Task: estimate the PBE0@PBE result for ordered W0.5Mo0.5O3 in P21 (+2.4% biaxial strain parallel to (001), zero out-of-plane strain).
Answer: calculated smallest direct gap 3.401 eV

Task: estimate the HSE06 result for MgCd2Zn3O6 in P3m1.
Answer: calculated smallest direct gap 1.647 eV

Q: What does PBE give for Y2ScInN4 in I4/mmm (+1% biaxial strain parallel to (110))?
A: The calculated smallest direct gap is 0.321 eV.

Task: estimate the HSE06@PBE result for SnPbZr2O6 in Pmm2.
Answer: calculated smallest direct gap 2.725 eV

Q: What does r2SCANh give for TiSi3O8 in Cmmm (-2.4% biaxial strain parallel to (100))?
A: The calculated smallest direct gap is 3.456 eV.

Q: What does GW (G0W0@PBE) give for CSiO4 in I-4?
A: The calculated smallest direct gap is 10.16 eV.

Q: What does PBE+D3(BJ) give for Mo2Se3Te in P3m1 (+2.4% biaxial strain in the (0001) plane, other dimensions held) (remark: doubtful: the gap is so narrow that the bands may be crossed or inverted)?
A: The calculated smallest direct gap is 0.607 eV.
In experiments on Mo2Se3Te (alloy, P63/mmc), the optical gap is 1.42 eV (1 layer, photoluminescence peak).

Task: estimate the PBE result for a freestanding sheet of BiSbTe3 (isotropic in-plane strain of +0.8%).
Answer: calculated smallest direct gap 1.032 eV

Task: estimate the GW (G0W0@LDA) result for PbTiO3 in Amm2.
Answer: calculated smallest direct gap 3.759 eV

Q: What does PBE give for Ba2ZrTiO6 in P4mm?
A: The calculated smallest direct gap is 2.386 eV.

Task: estimate the PBE result for GeSi2O6 in C2 (under uniaxial strain of -1% in the [001] direction).
Answer: calculated smallest direct gap 5.089 eV

Task: estimate the PBE result for double perovskite LiLa2TaO6.
Answer: calculated smallest direct gap 4.018 eV

Q: What does r2SCAN give for K6ZnS4 in P63mc?
A: The calculated smallest direct gap is 2.396 eV.

Q: What does LDA give for Pb2ZrSnO6 in P4mm?
A: The calculated smallest direct gap is 2.555 eV.

Task: estimate the HSE06@PBE result for Li2ZrSeO6 in R3.
Answer: calculated smallest direct gap 4.415 eV

Task: estimate the MS2 result for Cs2PbSnI6 in Pmc21.
Answer: calculated smallest direct gap 2.331 eV
Experimentally, CsPb0.5Sn0.5I3 (alloy, Pnma) has a band gap of 1.34 eV (film, optical absorption).

Q: What does LDA give for cubic CsO4Cl in F-43m?
A: The calculated smallest direct gap is 5.663 eV.

Q: What does GW (G0W0@PBE) give for GaAl2Sb3 in P3m1?
A: The calculated smallest direct gap is 0.904 eV.

Q: What does r2SCAN give for ordered GaAs0.5Sb0.5 in Pmn21?
A: The calculated smallest direct gap is 0.317 eV.
Experimentally, GaAs0.5Sb0.5 (alloy, F-43m) has a band gap of 0.81 eV.

Q: What does HSE06@PBE give for monoclinic WO3 in P21/c (-1% biaxial strain in the (001) plane)?
A: The calculated smallest direct gap is 3.013 eV.
Experiment gives unstrained WO3 (P21/c) a smallest direct gap of 3.5 eV (direct optical gap, photoelectrochemical).

Task: estimate the HSE06@PBE result for ordered AlAs0.5P0.5 in P3m1.
Answer: calculated smallest direct gap 2.603 eV

Q: What does HSE06 give for 2H-GaAs (+0.75% biaxial strain parallel to (0001))?
A: The calculated smallest direct gap is 1.221 eV.
In the lab, unstrained GaAs (F-43m) shows a band gap of 1.5 eV (300 K).

Task: estimate the HSE06@PBE result for ordered AlP0.375As0.625 in Amm2.
Answer: calculated smallest direct gap 2.100 eV

Q: What does LDA+U give for a sheet of CrMoO6?
A: The calculated smallest direct gap is 1.484 eV.

Task: estimate the HSE06 result for ZrSiO4 in Cmmm.
Answer: calculated smallest direct gap 2.823 eV

Task: estimate the HSE06 result for In2GaAsSb2 in P3m1 (under 6 GPa).
Answer: calculated smallest direct gap 0.333 eV

Task: estimate the PW91 result for 1T-HfSe2 in P-3m1 (+2% biaxial strain in the (0001) plane).
Answer: calculated smallest direct gap 1.204 eV
Experiment gives unstrained HfSe2 (1T, P-3m1) a smallest direct gap of 2.02 eV (reflectivity).

Q: What does PBEsol give for ZrSiC2 in P3m1?
A: The calculated smallest direct gap is 0.834 eV.

Task: estimate the PBEsol result for ordered Ge0.5Si0.5O2 in Cm (-1% biaxial strain parallel to (100)).
Answer: calculated smallest direct gap 4.270 eV

Task: estimate the HSE06@PBE result for c-ZrO2.
Answer: calculated smallest direct gap 5.713 eV
When ZrO2 (monoclinic, P21/c) is measured, the smallest direct gap is 5.3 eV (electron energy loss spectroscopy).

Q: What does GW (G0W0@PBEsol) give for cubic CsSnBr3 in Pm-3m (+1% biaxial strain in the (110) plane)?
A: The calculated smallest direct gap is 1.158 eV.

Q: What does HSE06 give for NaYSe2 in R-3m?
A: The calculated smallest direct gap is 3.785 eV.